Calculated properties

At the PBEsol+SOC level, VIrO4 (Cmmm) shows a net magnetization of 0.11 μB/atom.
At the HSE06 level, TaLuN2O (#46) (in the unit cell of LaTaN2O) shows a calculated lowest direct band-gap energy E_dir of 2.757 eV.
At the HSE06 level, RuTiAs (#189) shows a DOS within ~0.2 eV of EF of 0.474 states/eV per atom.
At the PBEsol level, Sc2B3N5 (#44) shows a heat of formation of -1.16 eV per atom.
According to PBEsol, MnMgO3 ilmenite (remark: not the ground state) has a highest spin moment of any atom of 2.542 μ_B. As measured, MnMgO3 (R-3) has an ordered moment of 2.527 μB (for Mn, 3 K, powder neutron diffraction).
According to HSE06, SnInCu2Au2 (#107) has a calculated E_gap of 0.00 eV.
At the r2SCAN+rVV10 level, BaSnO3 (C2/m) shows a lowest optical phonon frequency at Γ (imaginary shown as negative) of 57.46 cm⁻¹.
At the CHGNet 0.3.0 (machine-learned potential) level, InZnY2 (#225) shows a lowest optical phonon frequency at Γ (imaginary shown as negative) of 56.28 cm⁻¹.
At the r2SCAN+rVV10 level, MAX-phase GaTa2C (-1.2% equibiaxial strain in (0001)) shows a volume of 13.9 Å3/atom.
At the AM05 level, LaZn3Si (Fmm2) shows a DOS within ~0.4 eV of EF of 0.299 states/eV per atom.
At the r2SCAN+D3(BJ) level, BSi2As (#122) shows a volume of 16.0 Å3/atom.
According to LDA+U, ZnMg4S3Se2 (#160) has a volume of 22.4 Å3/atom.
According to PBEsol, MgAg2SnS4 (P-42m) has a second-order elastic constant C13 of 55.65 GPa, a second-order elastic constant C33 of 75.58 GPa, a second-order elastic constant C44 of 22.11 GPa, an isotropic Poisson ratio (VRH) of 0.385, a vL (polycrystal) of 4.347 km s⁻¹ and a shear sound speed (polycrystalline) of 1.879 km s⁻¹.
According to HSE06, CuPdCa2P2 (#187) has a heat of formation of -1.05 eV per atom.
According to PET-OMAD-S (machine-learned potential), Zn5Cd2S4Se3 (#160) (remark: without LO-TO splitting) has a maximum zone-center phonon frequency (no LO-TO splitting) of 324 cm⁻¹.
According to HISS, Al2Ga5As4Sb3 (#160) has a calculated E_gap of 0.63 eV.
According to PBE0-1/3, Li2NiO2 (P-3m1) has a net magnetization of 0.40 μB/atom.
According to PBEsol, SnCaCu2Se3S (#8) has an incompressibility of 57 GPa.
At the PBEsol level, InKS3 (#36) (remark: without LO-TO splitting) shows a maximum zone-center phonon frequency (no LO-TO splitting) of 437 cm⁻¹.
At the HSE06 level, ZnAuSc2 (#123) shows a calculated E_gap of 0.00 eV.
According to HSEsol, Ru3Nb2Hf (#123) has a calculated E_gap of 0.00 eV.
According to rev-vdW-DF2, gamma-GaSe (R3m) has a volume of 24.9 Å3/atom. When GaSe (P63/mmc) is measured, the volume is 24.13 Å³/atom (diffraction).
At the PBEsol level, Cu2KAs2 (#139) shows a lowest optical phonon frequency at Γ (imaginary shown as negative) of 28.39 cm⁻¹, a phonon-limited in-plane resistivity ρab at 300 K of 21.98 uOhm cm, a phonon resistivity ρph parallel to c at T = 300 K of 17.73 uOhm cm, an EPC constant λ of 0.330 and an electron mean free path at 300 K of 9.830 nm.
At the PBEsol level, Ga3In3Al2N8 (#156) (remark: without LO-TO splitting) shows a maximum zone-center phonon frequency (no LO-TO splitting) of 789 cm⁻¹.